First-principles data

Nb5Ir (C2/m, no. 12) by DFT-PBEsol -> electronic DOS in a window of about ±0.2 eV centered on the Fermi energy 0.587 states/eV per atom, Voigt–Reuss–Hill shear modulus 79.77 GPa, Hill-averaged Young's modulus 213.2 GPa, isotropic Poisson ratio (VRH) 0.336, polycrystalline longitudinal sound velocity 5.477 km/s, polycrystalline shear wave velocity 2.720 km/s
Pt2Pd3Si4 (P3m1, no. 156) by r²SCAN+rVV10 -> formation energy from the elements -0.37 eV atom⁻¹
GeBiTe3 (P2_1/m, no. 11) by TASK -> calculated bandgap energy 0.00 eV
Ag2TeCl6 (R3, no. 146), R3-type order, 33% pairs of dissimilar atoms by r²SCAN+D3(BJ) -> direction-averaged hole mass m_h (harmonic mean) 1.253 mₑ
CaF2 (Fm-3m), -0.5% uniaxial strain along [111] by mBJ -> direction-averaged hole mass m_h (harmonic mean) 2.314 mₑ
Ba3Ge2Si2 (Immm, no. 71), +1.5% isotropic strain within the (001) plane by DFT (r2SCAN) -> volume 30.0 A^3/atom
In2AlSb3 (Imm2, no. 44) by DFT (r2SCAN) -> calculated bandgap energy 0.62 eV
Au4Sn (I4/m) by AM05 (remark: doubtful: it includes the strain energy of another functional's geometry) -> formation energy from the elements -0.05 eV atom⁻¹
YGaF6 (Fm-3m, no. 225) by SevenNet-0 (machine-learned potential) -> volume 17.3 A^3/atom
ZrTiNbSb (I4/mmm, no. 139) by hybrid DFT (HSE06) -> calculated bandgap energy 0.00 eV
SnGe (Amm2, no. 38), uniaxial strain ∥ [100]: -1.5% by DFT (r2SCAN) -> volume 23.1 A^3/atom
In2B2Al3As7 (R3m, no. 160), -1% isotropic strain within the (0001) plane by DFT (r2SCAN) -> strain along the (0001) plane normal 0.478 %
GaBN2 (Pmma, no. 51) by MACE-MPA-0 (machine-learned potential) (remark: doubtful: it includes the strain energy of another functional's geometry) -> formation energy from the elements -0.48 eV atom⁻¹
MnAl2SnO6 (R3) by hybrid DFT (HSE06) -> bulk modulus B_0 198 GPa
β-Mn-type Mo3Al2C, uniaxial strain ∥ [111]: +1.6% by PET-MAD-S 1.6 (machine-learned potential) -> elastic strain energy 3.391 meV/atom, uniaxial stress σ (positive in tension) 5.102 GPa
HfZrPt2AlBi (I-4, no. 82), uniaxial strain ∥ [001]: +2% by DFT (r2SCAN) -> average lateral strain -0.626 %
alpha-cristobalite germanium oxide, uniaxial strain ∥ [100]: +1% by SCAN+rVV10 -> calculated minimum direct energy gap 4.034 eV; vs experimental value: unstrained GeO2 (rutile, P42/mnm): band gap 4.6 eV (single crystal, spectroscopic ellipsometry)
K4AuH3 (Fmmm, no. 69) by SevenNet-0 (machine-learned potential) -> minimum optical phonon frequency ω_min at the Γ point (imaginary modes negative) 20.78 cm^-1
IrMn8 (I4/mmm) by SevenNet-l3i5 (machine-learned potential) (remark: not the ground state) -> bulk modulus B_0 334 GPa
C6H18N8O6S2 (P-1, no. 2), -1.2% isotropic strain within the (001) plane by r²SCAN+D3(BJ) (remark: doubtful: the cell isn't fully relaxed) -> direction-averaged hole mass m_h (harmonic mean) 6.433 mₑ, elastic strain energy 0.281 meV/atom, half-trace of the in-plane stress tensor (compression negative) -0.433 GPa
Ga4Al3InAs6Sb2 (Cm, no. 8) by r²SCANh -> calculated minimum direct energy gap 1.067 eV
HfSn3S7Se (R3m, no. 160) by DFT (r2SCAN) -> formation energy from the elements -0.77 eV atom⁻¹
MgHgCdS3 (P3m1, no. 156) by DFT-PBEsol -> volume 24.3 A^3/atom
Ba2Mn2Rh2As3P (C2), at 3 GPa by DFT (r2SCAN) -> longest Rh bond length in the first coordination shell 2.378 Å, volumetric strain -3.396 %